* InNi₂Ga (P4/mmm): r2SCAN+rVV10 ΔEf -0.26 eV per atom
* TaTiCo₆ (P4/mmm): DFT (r2SCAN) (remark: doubtful: the average over energy may be far from the value at the Fermi level itself, and can even change the other way) DOS near EF (about ±0.2 eV) 0.796 states/eV per atom
* LaTiNi₂ (Amm2): hybrid DFT (HSE06) ΔEf -0.13 eV per atom
* InAl4P4As (R3m), -1% uniaxial strain along [1-100]: DFT (r2SCAN) computed E_gap 1.44 eV
* Ag₂PbSiS₂Se₂ (C2): WC (remark: doubtful: it includes the strain energy of another functional's geometry) ΔEf -0.37 eV per atom
* WReS₃Te (P3m1): rVV10 V/N 20.0 A^3/atom
* MgCd3SSe3 (R3m), +2% biaxial strain in the (0001) plane: PET-OMat-S (machine-learned potential) lowest ω_opt(Γ) (< 0 if imaginary) 30.71 cm-1
* Mg₂Cd₂SeS₃ (P1): DFT (r2SCAN) V/N 23.9 A^3/atom
* In₂AlGaSbAs₃ (Cm): DFT (PBEsol) G_Hill 29.68 GPa, VRH-averaged elastic modulus E 75.93 GPa, max. Γ phonon freq. (computed cell) 344.8 cm-1, ΔE_mix vs. Cm In₂Al₂SbAs₃ and Cm In₂Ga₂SbAs₃ 9.465 meV per atom, isotropic Poisson ratio (VRH) 0.279, Vickers hardness (empirical model) 4.481 GPa
* CsAuZnSe₂ (Cmme): DFT (PBEsol) bulk modulus K 23 GPa
* Zr₂TiRh₉ (P3̄m1): DFT (r2SCAN) DOS near EF (about ±0.4 eV) 0.832 states/eV per atom
* Ba₃SrTa₂Se₉ (P3̄m1): vdW-DF computed E_gap 0.27 eV
* KMg2InSe2S2 (Fmm2): hybrid DFT (HSE06) ΔEf -1.17 eV per atom
* Ag₃Cu (P4/mmm): DFT (r2SCAN) basal-plane resistivity scaling figure of merit (ρ0λ) 8.198 10⁻¹⁶ Ω m², c-axis resistivity–mean free path product 9.460 10⁻¹⁶ Ω m²
* chalcopyrite copper indium disulfide (I4̄2d), ε_biax = +2% in the (001) plane: DFT (PBEsol) V/N 21.0 A^3/atom; vs experiment: unstrained CuInS2 (I-42d): volume 21.04 Å³/atom (diffraction)
* Cu3Al5 (Amm2): hybrid DFT (HSE06) V/N 14.4 A^3/atom
* Li2O (P42/mnm), +1% biaxial strain in the (001) plane: hybrid DFT (HSE06) computed E_gap 5.04 eV; vs experiment: unstrained Li2O (Fm-3m): band gap 8.0 eV
* Al2PAs (P3m1), at 1 GPa: PET-MAD-S 1.6 (machine-learned potential) orientation-averaged phonon thermal conductivity at 300 K 65.96 W m⁻¹ K⁻¹, lattice thermal conductivity perpendicular to the c axis at 300 K 73.06 W m⁻¹ K⁻¹, c-axis component of the lattice thermal conductivity tensor at 300 K 51.76 W m⁻¹ K⁻¹, average κL at 300 K (isotopically pure) 65.96 W m⁻¹ K⁻¹
* LaCuAl₂Ga (I4mm): DFT (r2SCAN) ΔEf -0.60 eV per atom
* strontium hafnium oxide (SrHfO₃) (Cmcm): DFT (r2SCAN) longest Sr bond length in the first coordination shell 2.671 angstrom
* LaIn₃Cu₄O₈ (R3̄m): DFT (r2SCAN) mass density 6.073 g/cm³, average distance from each atom to its closest neighbor 1.928 angstrom, lattice parameter along the a axis 6.888 angstrom, unit cell dimension c 17.28 angstrom, mean separation ⟨d⟩ between lanthanum and its 6 closest neighbors 2.395 angstrom, mean separation ⟨d⟩ between indium and its 6 closest neighbors 2.210 angstrom
* HfRu₂Ti (P4/mmm): DFT (PBEsol) V/N 15.4 A^3/atom
* CsRbPdCuCl₆ (I4̄m2): HISS (remark: doubtful: the cell and its end members may not have kept one structure) ΔE_mix vs. I4/mmm Cs₂PdCuCl₆ and I4/mmm Rb₂PdCuCl₆ -14.19 meV per atom
* Hf4GaPb (I422), on the lattice of Hf4AlPb: DFT (PBEsol) (remark: without LO-TO splitting) ω_max(Γ) 242 cm-1